Ca2VN3 (C2/c)
functional: HSEsol
theoretical lowest direct band-gap energy E_dir: 1.829 eV

orthorhombic barium metavanadate (BaV2O6) (Pbam)
functional: N12
theoretical lowest direct band-gap energy E_dir: 1.973 eV

tetragonal silver aluminium selenide (AgAlSe2) (P-4m2), +2.4% biaxial strain in (001), no Poisson relaxation
functional: PBEsol+D3(BJ)
theoretical lowest direct band-gap energy E_dir: 0.581 eV
experiment: unstrained AgAlSe2 (I-42d): band gap = 2.55 eV

alpha-V2O5 (Pmmn), +1% biaxial strain in the (001) plane
functional: DFT (PBEsol)
theoretical lowest direct band-gap energy E_dir: 2.000 eV
experiment: unstrained V2O5 (Pmmn): smallest direct gap = 2.3 eV (powder, diffuse reflectance)

rhombohedral AgBiBr6Li2 (R3), at the lattice parameters of Li2AgBiCl6
functional: PBEsol+D3(BJ)
theoretical lowest direct band-gap energy E_dir: 2.534 eV

orthorhombic Cu3S2TaTe2 (Cmm2), under an applied pressure of 6 GPa
functional: DFT (PBEsol)
theoretical lowest direct band-gap energy E_dir: 1.284 eV

tetragonal C4Si3Zr (P-4m2)
functional: N12-SX
theoretical lowest direct band-gap energy E_dir: 1.649 eV

monoclinic I7InPbSn (Cm)
functional: HSE06 hybrid DFT
theoretical lowest direct band-gap energy E_dir: 2.152 eV

palmierite-type strontium orthovanadate, -2.4% biaxial strain parallel to (0001)
functional: DFT-LDA
theoretical lowest direct band-gap energy E_dir: 3.785 eV
experiment: unstrained Sr3V2O8 (rhombohedral, R-3m): optical gap = 3.85 eV (fundamental absorption boundary, optical absorption)

cubic Au4Ga3Hf4In (P-43m), under an applied pressure of 2 GPa
functional: r2SCAN meta-GGA
theoretical lowest direct band-gap energy E_dir: 0.660 eV

Cd3Sn3Se2Te4 (C2/m), on the lattice of Pb3Sn3Se2Te4
functional: HSE06 hybrid DFT
remark: doubtful
theoretical lowest direct band-gap energy E_dir: 0.650 eV

rock-salt CdS (Fm-3m), +1% uniaxial strain along [111]
functional: HSE06 hybrid DFT
theoretical lowest direct band-gap energy E_dir: 2.520 eV
experiment: unstrained CdS (P63mc): band gap = 2.4 eV (bulk)

tetragonal CdMgP4Sn2 (I-4)
functional: HISS
theoretical lowest direct band-gap energy E_dir: 2.057 eV

tetragonal Pb3SeSnTe3 (P4/mmm)
functional: optB88-vdW
remark: doubtful: the gap is so narrow that the bands may be crossed or inverted
theoretical lowest direct band-gap energy E_dir: 0.033 eV

Th3Se3H3IBr2 (Cm)
functional: HISS
theoretical lowest direct band-gap energy E_dir: 4.199 eV

rhombohedral B2HfO6Sr (R-3c)
functional: HSE06 hybrid DFT
theoretical lowest direct band-gap energy E_dir: 7.151 eV

germanane (germanium monohydride) (P-3m1)
functional: HSE06 hybrid DFT
theoretical lowest direct band-gap energy E_dir: 1.805 eV

orthorhombic BGaNP (Pmc21), uniaxial [100] strain of -2.4%
functional: evGW0@r2SCAN
theoretical lowest direct band-gap energy E_dir: 1.639 eV

tetragonal N4Si2SrZn (I-4), at the lattice parameters of CaZnSi2N4
functional: MS1
theoretical lowest direct band-gap energy E_dir: 2.700 eV

trigonal As2Sr2Zn (P3m1)
functional: HSE06 hybrid DFT
theoretical lowest direct band-gap energy E_dir: 0.302 eV

tetragonal Ba3In2O6 (I4/mmm), uniaxial [110] strain of -1%
functional: MS1
theoretical lowest direct band-gap energy E_dir: 1.883 eV

Zn3Al2O6 (R3m), on the lattice of Zn3Ga2O6
functional: HSE06 hybrid DFT
theoretical lowest direct band-gap energy E_dir: 3.393 eV

monoclinic BrI2Lu (P21/m), +1.5% biaxial strain parallel to (010)
functional: DFT-LDA
theoretical lowest direct band-gap energy E_dir: 2.365 eV

monoclinic magnesium metagermanate (MgGeO3) (P21/m), +1.2% biaxial strain parallel to (001)
functional: mBJ
theoretical lowest direct band-gap energy E_dir: 5.579 eV
experiment: unstrained MgGeO3 (Pbca): optical gap = 5.68 eV (polycrystal, 295 K, diffuse reflectance)